{"formula": "rhombohedral Nb₆MnK₂Cl₁₈", "sg": "R3̄, No. 148", "xc": "r²SCAN+U", "remark": "the magnetic order is undecided", "magnetic moment [μB/atom]": 0.19}
{"formula": "ZrSe2I2", "sg": "C2/m", "xc": "r²SCAN+rVV10", "average volume per atom [Å³ per atom]": 32.6}
{"formula": "cubic ordered MnCo₂Sb₀.₇₅As₀.₂₅", "sg": "Pm3̄m, No. 221", "xc": "r²SCAN", "magnetic moment [μB/atom]": 1.50}
{"formula": "LaCuOTe", "sg": "P4/nmm", "xc": "GGA-PBE", "calculated direct band gap [eV]": 1.20, "lab value": "band gap 2.4 eV (powder, optical measurement)"}